Computed values

With PBEsol, we obtain for InAlN2 in R-3m (+1% biaxial strain in the (0001) plane) a strain energy per atom of 3.064 meV per atom and an average in-plane stress (tensile positive) of 4.856 GPa.
Calculations on AuCu3-type ScIn3 with PBEsol yield a cell volume per atom of 22.2 Å3/atom. As measured, it has a volume of 22.18 Å³/atom (diffraction).
Calculations on anti-K2NiF4-type Ca4P2O with GLLB-SC yield a calculated band gap Eg of 2.89 eV.
Calculations on BaAl2Si2O8 in No. 147 with HSE06@PBE yield a calculated band gap Eg of 6.76 eV.
Calculations on PdPtSi2 in P21/m with optB88-vdW (remark: doubtful: it includes the strain energy of another functional's geometry) yield a formation energy per atom of -0.53 eV/atom.
With PBE, we obtain for LaScBiAlO6 in No. 146 (-1.2% uniaxial strain along [1-100]) a cell volume per atom of 13.3 Å3/atom.
With optB86b-vdW, we obtain for AlBNP in No. 187 (on the lattice of GaBNP) a hole eff. mass (directional harmonic avg.) of 0.246 m_e.
With PET-OMat-S (machine-learned potential), we obtain for TlBiCr2O6 in No. 25 a bulk modulus B0 of 64 GPa.
With PBEsol, we obtain for Ba2CuCl4I2 in No. 139 a near-Fermi-level density of states (DOS, window half-width ≈ 0.2 eV) of 0.240 states/eV per atom, a maximum atom-resolved spin moment of 0.046 μ_B and a DOS spin polarization near EF of -3.41 %.
Calculations on ordered WS1.2Se0.8 in No. 8 (-1.6% biaxial strain in the (001) plane) with PET-OMat-S+D3(BJ) (machine-learned potential) yield a strain energy per atom of 3.959 meV per atom and an average in-plane stress (tensile positive) of -2.256 GPa.
With r2SCAN, we obtain for a sheet of TiSn3S8 an E_vac − E_CBM of 5.97 eV.
With PBE, we obtain for MgSnN2 in No. 160 (on the lattice of MgGeN2) (remark: doubtful; without LO-TO splitting) a highest Γ-point phonon frequency of 747 cm-1.
With r2SCAN, we obtain for Ag11CuSn4 in No. 42 (+1.5% biaxial strain in the (010) plane) a unit-cell parameter a of 9.694 Å, a unit cell dimension b of 11.71 Å, a cell parameter along the c axis of 10.56 Å, a density of 9.556 g/cm3, an avg. NN distance rNN of 2.900 Å and a smallest first-neighbour distance of silver of 2.855 Å.
Calculations on SbAlPAs in No. 156 with PBEsol yield a formation energy per atom of -0.06 eV/atom.
With SevenNet-l3i5 (machine-learned potential), we obtain for ScAl2N3 in No. 71 a cell volume per atom of 9.5 Å3/atom.
With SevenNet-0 (machine-learned potential), we obtain for Pb2SnTiO6 in Amm2 (remark: without LO-TO splitting) a highest Γ-point phonon frequency of 669 cm-1.
Calculations on ScGa3O6 in No. 164 with LDA (remark: doubtful) yield a hole eff. mass (directional harmonic avg.) of 0.688 m_e.
With PET-OMat-S (machine-learned potential), we obtain for RuCoPtSi6 in No. 44 (remark: doubtful: it relaxed to a cell whose proportions differ from the given one's by over 8%) a cell volume per atom of 14.5 Å3/atom.
Calculations on Pb3C2Ge in No. 8 with MACE-MPA-0 (machine-learned potential) yield a formation energy per atom of 1.09 eV/atom.
Calculations on NbP in I41md with LDA yield a cell volume per atom of 15.3 Å3/atom.
With PBE, we obtain for ordered PbZr0.5Hf0.5O3 in No. 123 (remark: doubtful: it includes the strain energy of another functional's geometry) a formation energy per atom of -2.50 eV/atom.
Calculations on FeCoPtNi in No. 47 with PBEsol yield a net magnetization of 1.38 Bohr magnetons per atom. In the lab, Fe0.25Co0.25Ni0.25Pt0.25 (alloy, Fm-3m) shows a saturation moment per atom of 1.464 μB (magnetization isotherm at 50 K).
With MACE-MPA-0+D3(BJ) (machine-learned potential), we obtain for Sn2CO2 in No. 119 a formation energy per atom of -0.60 eV/atom.
Calculations on In5GaAs6 in P-4m2 with MACE-MPA-0 (machine-learned potential) (remark: without LO-TO splitting) yield a highest Γ-point phonon frequency of 225 cm-1.